Simulation summary

With LDA, we obtain for Ti2Ni2In (P4/mbm) an average DOS within approximately ±0.2 eV of the Fermi level of 0.699 states/eV per atom.
Calculations on GaAl2P3 (Cc) (+1% uniaxial deformation along [100]) with HSE06 yield a cell parameter a of 6.764 Å, a b-axis lattice constant of 11.56 Å, a c-axis length of 6.702 Å, a ρ_calc of 2.919 g/cc, an average nearest-neighbor distance of 2.368 Å and a d_min(Al–first shell) of 2.367 Å.
With OFR2, we obtain for Ag5Pd3Al (Imm2) (+2.4% biaxial strain in the (010) plane, other dimensions held) an average DOS within approximately ±0.2 eV of the Fermi level of 0.301 states/eV per atom.
Calculations on CsFeO6I (P312) (at p = 5 GPa) with rMGGAC yield a calculated band gap of 1.11 eV.
Calculations on 36H-SiC (P3m1) (-0.75% biaxial strain in the (0001) plane) with r²SCAN+D3(BJ) yield an effective mass of electrons of 0.50 m_0. As measured, unstrained SiC (phase not stated) has an electron mass of 0.6 m_e.
Calculations on SrPd5Ga2 (Immm) (biaxially strained by +1.2% in the (100) plane) with r2SCAN yield a distance from Sr to its farthest first-shell neighbor of 3.934 Å and an ε⊥ (normal to the (100) plane) of -1.333 %.
Calculations on LaAgPb2Al (I-4m2) with LAK yield a calculated band gap of 0.00 eV.
With HSE06, we obtain for InMnGaH6 (P312) a calculated band gap of 0.00 eV.
Calculations on BaSrRhH5 (Imm2) (-2.4% uniaxial deformation along [100]) with PBEsol yield an effective mass of electrons of 0.65 m_0.
With EAM (force field), we obtain for Mo3Co4Ni5 (P4/mmm) (uniaxial [110] strain of -2.25%, laterally clamped) an axial stress under uniaxial loading (tensile positive) of -6.782 GPa.
Calculations on ZrFeCo4 (F-43m) (biaxially strained by -1.2% in the (001) plane) with r2SCAN yield a calculated band gap of 0.00 eV.
With PBEsol, we obtain for Sc6WO12 (R-3) (at p = 4.5 GPa) a calculated direct band gap of 3.315 eV.
Calculations on Co7Ga (I4/mmm) with PBEsol yield an enthalpy of formation of -0.04 eV per atom.
With PBEsol, we obtain for potassium tellurate (I4/mmm) a cell volume per atom of 15.0 A^3/atom. Experimentally, K2TeO4 (Pnma) has a volume of 18.52 Å³/atom (diffraction).
With TASK, we obtain for CH3BrClF (Pnma) a mh* (harmonic average over directions) of 2.015 m_0.
With PBEsol, we obtain for perovskite magnesium metagermanate (Pnma) (remark: without LO-TO splitting) a highest optical phonon frequency at Γ of 738 1/cm. As measured, MgGeO3 (R-3) has a highest zone-centre phonon of 719 cm⁻¹ (powder, 293 K, Raman spectroscopy).